Compound & Symmetry & System & experiment & Method & Remark & Theoretical E$_g$^dir [eV] \\
\hline
Ga$_3$Al$_2$N$_5$ & R3m & +1.5% biaxial strain parallel to (0001) & Al0.4Ga0.6N (alloy, wurtzite, P63mc): band gap 4.22 eV (film, 295 K, optical transmission) & HSE06 hybrid DFT & - & 3.510 \\
α-Mg$_2$SiO$_4$ & - & under uniaxial strain of -3% in the [100] direction & unstrained Mg2SiO4 (forsterite, Pnma): band gap 8.4 eV (single crystal) & DFT (PBEsol) & - & 4.713 \\
Na$_2$TaNbO$_6$ & R3 & (0001) in-plane biaxial strain of +2%, no out-of-plane cell relaxation & - & r2SCAN meta-GGA & - & 2.958 \\
wurtzite AlN & P6$_3$mc & - & band gap 6.2 eV (wurtzite, 298 K) & revPBE & - & 4.212 \\
InAlN$_2$ & P3m1 & fixed GaAlN$_2$ cell & Al0.5In0.5N (alloy, wurtzite, P63mc): optical gap 2.56 eV (film, sputtered on sapphire, degenerate n-type 10^20-10^21 cm-3, Burstein-Moss shifted) & HSE06@PBE & - & 2.777 \\
InAlAsSb & P3m1 & - & - & HSE06 hybrid DFT & - & 0.672 \\
In$_2$GaAl$_3$N$_6$ & Cm & shear strain of +1.5% between the [100] and [010] directions & - & HSE06@PBE & - & 2.814 \\
HgZn$_3$S$_2$Se$_2$ & Cm & - & - & DFT (PBEsol) & - & 0.424 \\
chalcopyrite-type LiPN$_2$ & - & -0.5% biaxial strain parallel to (001) & - & HSE06@PBE & - & 5.950 \\
Ag3AsS3 & C2/c & -2% uniaxial strain along [001] & unstrained Ag3AsS3 (R3c): smallest direct gap 2.17 eV (optical absorption) & HSE06@PBE & - & 2.783 \\
WMoSe2Te2 & P-6m2 & -1.2% biaxial strain in the (0001) plane & - & PBEsol0 & - & 2.146 \\
GeSi$_7$C$_8$ & Cm & - & - & TPSS & - & 2.225 \\
rock-salt SrSe & Fm-3m & - & smallest direct gap 4.47 eV (NaCl type, single crystal, 2 K, direct gap at X point) & GW (G0W0@PBE) & - & 4.204 \\
Li2PtH4 & I4/mmm & - & - & HSE06 hybrid DFT & - & 3.283 \\
GeSiO$_4$ & Cc & - & - & HSE06 hybrid DFT & - & 6.110 \\
cubic CsPbF$_3$ & Pm-3m & - & - & PBE+SOC & - & 1.524 \\
ScGaBN$_3$ & P-3m1 & - & - & r2SCAN meta-GGA & - & 0.946 \\
ZnSiO$_3$ & Pnma & - & - & HSE06 hybrid DFT & - & 5.803 \\
trigonal YLuAl2O6 & P-3m1 & -2% biaxial strain in the (10-10) plane & - & PBE0@PBE & - & 6.665 \\
WMoS2Se2 & P3m1 & -1% uniaxial strain along [11-20] & WMoS2Se2 (alloy, P63/mmc): optical gap 1.74 eV (nanostructure, UV-Vis absorbance) & GW (G0W0@PBEsol) & - & 1.975 \\
Al2GeSiO7 & Cm & +1% biaxial strain in the (001) plane & - & rev-vdW-DF2 & - & 3.388 \\
InB$_3$N$_2$As$_2$ & R3m & fixed GaB$_3$N$_2$As$_2$ cell & - & GFN1-xTB (tight binding) & doubtful: the gap is so narrow that the bands may be crossed or inverted & 0.099 \\
CuGaSTe & I2$_1$2$_1$2$_1$ & -2.4% biaxial strain parallel to (010) & - & DFT (PBE) & - & 0.274 \\
S & P3$_1$21 & - & - & DFT-LDA & doubtful & 1.701 \\
SrH$_2$ & Fm-3m & - & - & r2SCAN meta-GGA & - & 3.324 \\
CdMg3S4 & P3m1 & - & - & PBE0@PBE & - & 4.003 \\
corundum-type In$_2$O$_3$ & R-3c & +2% biaxial strain parallel to (0001) & unstrained In2O3 (cubic, Ia-3): band gap 2.8 eV (direct) & PBE0@PBE & - & 2.964 \\
wurtzite ZnO & P6$_3$mc & -3% biaxial strain parallel to (11-20) & unstrained ZnO (wurtzite, P63mc): band gap 3.2 eV & DFT (PBE) & - & 0.722 \\
Ga3P2As & Imm2 & +1.2% uniaxial strain along [001] & - & HSE06@PBE & - & 1.771 \\
Na$_3$Cu$_5$O$_4$ & Cm & -1.6% biaxial strain parallel to (001) & - & RPBE & - & 0.910 \\
SiGe$_7$ & P-43m & -1% biaxial strain parallel to (110) & - & HSE06 hybrid DFT & - & 0.971 \\
ZrGe$_2$N$_4$ & R3m & +3% axial strain along [0001] at fixed cross-section & - & HSE06 hybrid DFT & - & 1.775 \\